Calculated properties

Sn2CaSb (space group No. 123), -4.5% biaxial strain in the (001) plane by PET-OMat-S (machine-learned potential) (remark: without LO-TO splitting) => highest zone-center phonon 180 cm-1
Zn3BeS4 (space group No. 38) by r2SCAN-L => volume 18.2 Å³/atom
Lu2IClBr4 (space group No. 1) by HSE06+D3(BJ) => computed band gap 4.48 eV
SnInAg2Ba (space group No. 119) by r2SCAN+SOC => volume 26.9 Å³/atom
CdSrO2 (space group No. 152) by r2SCAN+rVV10 => volume 17.7 Å³/atom
CuPdRhHf (space group No. 47) by HSE06 hybrid DFT => computed band gap 0.00 eV
In2Al2As3Bi (space group No. 25) by DFT (PBEsol) => formation energy -0.17 eV/atom
Li2CdF6 (space group Fm-3m) by HSE06 hybrid DFT => volume 13.4 Å³/atom
PtNiBr6 (space group No. 148) by HSEsol (remark: not the ground state) => magnetic moment 0.25 μB/atom
Ag3Rb2FrSb2 (space group No. 166) by DFT (PBEsol) => elastic constant C13 14.10 GPa, elastic constant C33 34.15 GPa, elastic constant C44 13.02 GPa, Poisson's ratio (Hill average) 0.281, longitudinal speed of sound in a polycrystal 2.378 km/s, transverse speed of sound in a polycrystal 1.313 km/s
AuAg2 (space group No. 139) by DFT-LDA => density of states within about 0.2 eV of the Fermi level 0.291 states/eV per atom, mean Fermi velocity 11.46 10⁵ m/s
Zn4HgTe4S (space group No. 82) by DFT (PBEsol) (remark: without LO-TO splitting) => highest zone-center phonon 283 cm-1
HfScO2 (space group No. 194) by HSE06 hybrid DFT => formation energy -2.49 eV/atom
Al3NiRu2 (space group No. 123) by OFR2 => density of states within about 0.4 eV of the Fermi level 0.583 states/eV per atom
Ti2N2O (space group No. 139) by DFT-LDA => lowest optical phonon at the zone centre (negative if imaginary) 201.2 cm⁻¹
B3 beryllium telluride, +1.2% biaxial strain in the (110) plane by HSE12s => computed smallest direct gap 4.316 eV [lab value: unstrained BeTe (F-43m): smallest direct gap 4.2 eV]
PbGe5C2 (space group No. 25) by r2SCAN meta-GGA => density of states within about 0.4 eV of the Fermi level 0.066 states/eV per atom, highest zone-centre vibration of the computed cell 671.5 cm⁻¹
Ir2LaP2 (space group No. 139), at 6 GPa by r2SCAN+SOC => density of states within about 0.2 eV of the Fermi level 0.494 states/eV per atom
InSbO3 (space group No. 160) by DFT (PBEsol) (remark: without LO-TO splitting) => highest zone-center phonon 672 cm-1
Cd4SnSe5 (space group No. 82), +2% biaxial strain in the (001) plane by DFT-LDA => computed smallest direct gap 1.509 eV
Sn2Nb (space group No. 140) by HSEsol+SOC => density of states within about 0.2 eV of the Fermi level 0.494 states/eV per atom
CuTiHf (space group No. 107) by HSE06 hybrid DFT => lowest optical phonon at the zone centre (negative if imaginary) 139.8 cm⁻¹
Al2CaC2 (space group No. 164) by optPBE-vdW => formation energy -0.39 eV/atom
BeGeN2 (space group I-42d) by mBJ+SOC => computed smallest direct gap 4.755 eV [lab value: BeGeN2 (Pmc21): band gap 4.9 eV (powder, diffuse reflectance)]